{"formula": "ordered AlP₀.₅Sb₀.₅", "sg": "R3m", "case": "(10-10) biaxial strain, ε = -1.5%", "xc": "r2SCAN", "atomic volume [Å^3/atom]": 24.3}
{"formula": "TaVW₂", "sg": "Imm2", "xc": "PBEsol", "formation energy [eV per atom]": -0.06}
{"formula": "Pt₂Au", "sg": "I4/mmm", "case": "constrained to the Pt₂Pd lattice", "xc": "r2SCAN", "near-Fermi-level density of states (DOS, window half-width ≈ 0.2 eV) [states/eV per atom]": 1.115, "average Fermi velocity [10⁵ m/s]": 4.062, "orientationally averaged unscreened plasma frequency [eV]": 6.847, "free-carrier plasma energy in the ab plane [eV]": 7.078, "ωp ∥ c [eV]": 6.359, "ρ × λ (directional average) [10⁻¹⁶ Ω m²]": 6.131}
{"formula": "AgRhS₂", "sg": "P3m1", "xc": "SOGGA", "hole effective mass mh* harmonically averaged over directions [mₑ]": 0.875, "energy difference ΔE with respect to the R-3m phase [meV atom⁻¹]": 59.59}
{"formula": "AlBr₂I", "sg": "P-1", "xc": "PET-OMat-S+D3(BJ) (machine-learned potential)", "min. optical phonon freq. at Γ (imag. as negative) [cm-1]": 22.41}
{"formula": "lutetium oxide bromide", "sg": "P4/nmm", "case": "constrained to the LaOBr lattice", "xc": "HLE17", "computed minimum direct band gap [eV]": 4.831}
{"formula": "RbSbCl₃F", "sg": "P1", "xc": "HSE06", "formation energy [eV per atom]": -1.65}
{"formula": "TaNb₂S₆H₃", "sg": "Cm", "case": "constrained to the TaNb₂Se₆H₃ lattice", "xc": "r²SCAN+D3(BJ)", "remark": "without LO-TO splitting", "highest optical phonon frequency at Γ [cm-1]": 1292}
{"formula": "YTiIrZn", "sg": "F-43m", "xc": "PBEsol+SOC", "formation energy [eV per atom]": -0.41}
{"formula": "HfOs₄Pt", "sg": "F-43m", "xc": "r2SCAN", "atomic volume [Å^3/atom]": 16.0}
{"formula": "Ca₂CoPt₃", "sg": "R-3m", "xc": "r2SCAN", "remark": "not the ground state", "min. optical phonon freq. at Γ (imag. as negative) [cm-1]": 79.23}
{"formula": "PdAg₂", "sg": "P-3m1", "case": "constrained to the PdZn₂ lattice", "xc": "HSE06", "computed band gap Eg [eV]": 0.00}
{"formula": "MoPd₂", "sg": "Immm", "xc": "PBEsol", "remark": "without LO-TO splitting", "highest optical phonon frequency at Γ [cm-1]": 219}
{"formula": "FeAl₂", "sg": "Fmmm", "xc": "PBEsol", "mass density [g/cm³]": 4.142, "mean nearest-neighbour (NN) spacing [angstrom]": 2.447, "lattice parameter along the a axis [angstrom]": 5.160, "cell length b [angstrom]": 8.247, "lattice constant c [angstrom]": 8.277, "Al-site bond length averaged over the 15 nearest neighbours [angstrom]": 3.002}
{"formula": "MgFe₂O₃", "sg": "Immm", "xc": "r2SCAN", "total magnetic moment per atom [Bohr magnetons per atom]": 1.33}
{"formula": "trilithium vanadate", "sg": "C2/m", "case": "constrained to the Li₃TaO₄ lattice", "measured": "unstrained Li3VO4 (Pmn21): optical gap = 3.87 eV (single crystal, UV-visible transmission edge)", "xc": "SCAN", "computed band gap Eg [eV]": 1.58}
{"formula": "trimanganese silicide", "sg": "P6₃/mmc", "xc": "PBEsol", "remark": "not the ground state", "total magnetic moment per atom [Bohr magnetons per atom]": 0.99}
{"formula": "Al₃P₂As", "sg": "P-4m2", "case": "at 1 GPa", "xc": "SCAN", "computed minimum direct band gap [eV]": 1.721}
{"formula": "ordered W₀.₅Mo₀.₅Se₂", "sg": "Cm", "xc": "GFN1-xTB (tight binding)", "remark": "doubtful: it relaxed to a cell whose proportions differ from the given one's by over 8%", "atomic volume [Å^3/atom]": 19.2}
{"formula": "Ce₃AlN", "sg": "Pm-3m", "xc": "MACE-MPA-0 (machine-learned potential)", "min. optical phonon freq. at Γ (imag. as negative) [cm-1]": 62.37}
{"formula": "Mo4SiGe", "sg": "I422", "xc": "RPA@r²SCAN", "enthalpy of mixing ΔH_mix from the I4/mcm end members Mo₂Si and Mo₂Ge [meV atom⁻¹]": 8.232}
{"formula": "tungstenite (tungsten disulphide)", "sg": "P6₃/mmc", "case": "+0.75% [11-20] uniaxial strain", "measured": "unstrained WS2 (P63/mmc): volume = 17.68 Å³/atom (diffraction)", "xc": "PET-OMat-S+D3(BJ) (machine-learned potential)", "atomic volume [Å^3/atom]": 17.7}
{"formula": "RhAl₃", "sg": "C2/c", "xc": "PET-OMAD-S (machine-learned potential)", "Hill-averaged shear modulus GH [GPa]": 53.74, "polycrystalline Young's modulus (Hill) [GPa]": 141.2, "νH": 0.314, "polycrystalline longitudinal elastic wave velocity vl [km s⁻¹]": 6.127, "transverse acoustic velocity vT in polycrystalline form [km s⁻¹]": 3.193, "elastic Debye temperature θD [K]": 436.4}
{"formula": "ordered Mg₀.₂₅Cd₀.₂₅Hg₀.₅S", "sg": "I-42m", "xc": "HISS", "computed minimum direct band gap [eV]": 2.166, "hole effective mass mh* harmonically averaged over directions [mₑ]": 0.403, "Hill-averaged shear modulus GH [GPa]": 19.70, "polycrystalline Young's modulus (Hill) [GPa]": 53.61, "elastic tensor component C11 [GPa]": 79.96, "elastic tensor component C12 [GPa]": 57.62}
{"formula": "Ti₃Ir", "sg": "Fm-3m", "measured": "Ti3Ir (Pm-3n): volume = 15.64 Å³/atom (diffraction)", "xc": "PBEsol", "atomic volume [Å^3/atom]": 15.0}
{"formula": "ScSn₃C₃N", "sg": "Pm", "xc": "PBEsol", "formation energy [eV per atom]": 0.26}
{"formula": "ZrNiCuAl", "sg": "F-43m", "xc": "SCAN", "formation energy [eV per atom]": -0.58}
{"formula": "Be2Zn4Se2Te3S", "sg": "Cm", "xc": "PBEsol", "hole effective mass mh* harmonically averaged over directions [mₑ]": 0.265, "Hill-averaged shear modulus GH [GPa]": 32.04, "polycrystalline Young's modulus (Hill) [GPa]": 82.01, "maximum phonon frequency at Γ (simulation cell) [cm-1]": 531.4, "enthalpy of mixing ΔH_mix from the P3m1 end members BeZn₂SeTe₂ and BeZn₂SeS₂ [meV atom⁻¹]": 5.024, "νH": 0.280}
{"formula": "Sn₃Ge₃S₃TeSe₂", "sg": "Cm", "xc": "r2SCAN", "remark": "doubtful", "CBM effective mass [mₑ]": 0.22}
{"formula": "Sn₃TeSe₅", "sg": "R3", "case": "(0001) biaxial strain, ε = +1.5%", "xc": "DD-r²SCANH", "computed minimum direct band gap [eV]": 1.126}
{"formula": "SrVNiAs₂", "sg": "I-4m2", "xc": "r2SCAN", "near-Fermi-level density of states (DOS, window half-width ≈ 0.2 eV) [states/eV per atom]": 0.425, "spin polarisation near the Fermi level [%]": 36.28, "Hill-averaged shear modulus GH [GPa]": 31.99, "polycrystalline Young's modulus (Hill) [GPa]": 83.29, "elastic tensor component C11 [GPa]": 139.0, "elastic tensor component C12 [GPa]": 39.21}
{"formula": "CdAsO2Cl", "sg": "P21/m", "xc": "PBEsol", "transverse acoustic velocity vT in polycrystalline form [km s⁻¹]": 2.058, "elastic Debye temperature θD [K]": 269.2}